DFT results

compound	space group	system	functional	remark	energy of formation [eV/atom]	measured
Ti₂CSn MAX phase	-	-	PBE	doubtful: it includes the strain energy of another functional's geometry	-0.7	-
BeSc₂P₂Se	P-6m2, No. 187	-	PBE	-	-0.9	-
murashkoite (FeP)	-	-	r2SCAN	doubtful: it includes the strain energy of another functional's geometry	-0.4	formation enthalpy = -30 kcal/mol, or -0.65 eV/atom (298 K)
Al₆N₂As₃Sb	P3m1, No. 156	-	LDA	-	-0.4	-
Mg₄Mn₆O₁₃	I-43m, No. 217	-	PBE+U	-	-2.1	-
ordered In₀.₅Ga₀.₅S₀.₅Se₀.₅	P3m1, No. 156	-	optB88-vdW	doubtful: it includes the strain energy of another functional's geometry	-0.6	-
WMo2CrN4	P3m1	-	PBE	doubtful: it includes the strain energy of another functional's geometry	-0.6	-
Al₄Ta₃C₆	R-3m, No. 166	-	PET-OMat-S (machine-learned potential)	-	-0.3	-
Sn₅ZnO₆	P-3m1, No. 164	-	SevenNet-0 (machine-learned potential)	-	-0.9	-
CdSnTe₂	P-6m2, No. 187	-	r²SCAN+rVV10	-	-0.2	-
TiTa5Al2C4	P3m1	-	PBE	doubtful: it includes the strain energy of another functional's geometry	-0.6	-
InAlO3	R32	-	PBE	doubtful: it includes the strain energy of another functional's geometry	-2.2	-
Mg₂PbAsBr₃	P4/mmm, No. 123	-	PBE+D3	doubtful: it includes the strain energy of another functional's geometry	-1.0	-
RuBNP	P-6m2, No. 187	-	SCAN	doubtful: it includes the strain energy of another functional's geometry	0.3	-
Pb2SSe	P4/mmm	-	r2SCAN	-	-0.7	-
ordered Ba₀.₇₅Sr₀.₂₅	P6₃/mmc, No. 194	-	PBEsol	-	0.0	-
Ge₂Bi₂Te₅	Cm, No. 8	-	PET-MAD-S 1.6 (machine-learned potential)	-	-0.1	Ge2Bi2Te5 (P-3m1): formation enthalpy = -210 kJ/mol, or -0.2418 eV/atom (powder, 298 K, EMF of concentration cells)
L11 PtCu	R-3m	-	PBEsol	doubtful: it includes the strain energy of another functional's geometry	-0.1	-
DyTbVB2	Pnma	-	PBE	-	0.1	-
WTi₃O₈	Cmmm, No. 65	-	PBEsol	-	-2.8	-
Mg₆S₃Te₂Se	P31m, No. 157	-	PBE	-	-1.2	-
LuInTe₂	I4/mcm, No. 140	-	PBEsol	-	-0.7	-
GaSb₄As₅	Cm, No. 8	-	PET-OMAD-S (machine-learned potential)	-	0.0	-
ordered PtSi₀.₂₅Ge₀.₇₅	R3, No. 146	-	AM05	doubtful: it includes the strain energy of another functional's geometry	-0.4	-
rock salt GeC	Fm-3m, No. 225	-	PET-OMat-S (machine-learned potential)	doubtful: it includes the strain energy of another functional's geometry	1.2	-
ordered Hf₀.₉Zr₀.₁	P-6m2, No. 187	-	PW91	doubtful: it includes the strain energy of another functional's geometry	0.0	-
Al₄NP₂Sb	P-4m2, No. 115	-	PBEsol	doubtful: it includes the strain energy of another functional's geometry	-0.4	-
TaWCo₄	F-43m, No. 216	spin-polarized, FM	r²SCAN+rVV10	doubtful: it includes the strain energy of another functional's geometry	0.0	-
Mo₂RuCo	P3m1, No. 156	-	LDA	doubtful: it includes the strain energy of another functional's geometry	0.2	-
Ni3Sb	P63/mmc	-	AM05	doubtful: it includes the strain energy of another functional's geometry	-0.1	Ni3Sb (δ, Pmmn): formation enthalpy = -75.3 kJ/mol
Gd₃CuGeS₇	P6₃, No. 173	-	PBE+U	-	-1.7	-
Ta₅Cr₅N₁₂	P321, No. 150	-	r²SCAN+rVV10	doubtful: it includes the strain energy of another functional's geometry	-1.0	-